At the LDA level, orthorhombic SnSe in Pnma (under biaxial strain of +2.4% in the (100) plane) shows a mean electron mass of 0.20 electron masses. According to r²SCAN, Au5 Pd1 Sn6 in P-3m1 has a density of states within about 0.4 eV of the Fermi level of 0.350 states/eV per atom. At the PBE+D3(BJ) level, ordered Sn0.5Si0.5O2 in I4_1md (remark: doubtful: it includes the strain energy of another functional's geometry) shows an energy of formation of -2.00 eV per atom. At the LDA level, ordered CdI1.5Cl0.5 in R-3m (under biaxial strain of +1.6% in the (0001) plane) shows a mean electron mass of 0.45 electron masses. According to LDA, Al4Te2SeS in P3m1 (at 4 GPa) has a calculated band gap of 0.45 eV. According to r²SCAN, Sn2FeH6 in Fm-3m (on the lattice of Pb2FeH6) has a calculated band gap of 0.72 eV. According to PBEsol, Co2AgPd in P2/m has a net moment of 0.93 μB per atom. According to PBE+D3(BJ), Ge1 S1 Se1 in P2_1/m has a volume of 20.8 Å³ per atom. According to PBE, As7 Co9 Mg5 in P-6 has a calculated band gap of 0.00 eV. At the r²SCAN level, B2 SrCd shows a volume of 32.8 Å³ per atom. When SrCd (Pm-3m) is measured, the volume is 32.07 Å³/atom (diffraction). At the GFN1-xTB (tight binding) level, 4H-SiC in P63mc (started as P63mc (form 1)) shows a calculated smallest direct gap of 3.118 eV. When SiC (3C, F-43m) is measured, the smallest direct gap is 5.8 eV (X5v-X1c critical point transition, assigned with band calculation, reflectivity). According to PET-OMat-S (machine-learned potential), Cu5 Fe1 Se6 in P3m1 (remark: without LO-TO splitting) has a top optical phonon of 246 cm⁻¹. At the r²SCAN level, ZrTiTa2Si4 in Pmm2 (on the lattice of ZrTiV2Si4) shows a density of states within about 0.2 eV of the Fermi level of 0.421 states/eV per atom. According to PBEsol, La1 Na1 O6 Ti2 in P4/mmm (shear strain of +1.12% between the [110] and [001] directions) (remark: doubtful) has a mean electron mass of 0.60 electron masses. According to PBE, kappa-Al2O3 (shear strain of +3% between the [001] and [010] directions) has an energy relative to the unstrained cell of 2.587 meV/atom and a shear stress of 2.961 GPa. At the r²SCAN level, O4 Ti1 V1 in Pnc2 (-1% [001] uniaxial strain) shows a volume of 9.9 Å³ per atom.